DFT results

r²SCAN predicts that Ni2SbTe (space group No. 187) has a volume of 17.7 Å³/atom. VASP (PBE, half hole) predicts that H3C–Si–S–Si–H dimers has a Si 2p shift of the right atom of 0.59 eV. an estimate of Ce³⁺'s light (PBEsol ΔSCF and a learned potential's force constants, scaled to measurement) predicts that Ca2BeF6 (space group No. 15) has an estimated energy of Ce³⁺'s 5d-4f emission of 3.83 eV. r²SCAN predicts that CaPd6Sn (space group Fm-3m) has a net moment of 0.00 μB/atom. r²SCAN gives Ba2CdF6 (space group No. 71) a calculated band gap of 5.44 eV. VASP (PBE, rigid bands) gives H|Si2|Br at −0.1% strain with 20×10¹² holes per cm² a Stark shift of the gap of -41 meV, a gate voltage of -1.60 V and a capacitance-equivalent thickness of 1.68 nm. RPBE gives the (001) surface of MgCo2Ge2 (space group I4/mmm) an adsorption energy of C by RPBE of 2.59 eV. HSE predicts that Mg15Os6Sb2H36 (space group No. 6) has a calculated band gap of 2.30 eV.